Computed values

Experimentally, unstrained KTaO3 (Pm-3m) has a volume of 12.69 Å³/atom (298 K, diffraction).
Task: estimate the PBE result for KTaO3 (No. 221) ((001) plane strained biaxially by -2.4%).
Answer: volume 12.6 Å³/atom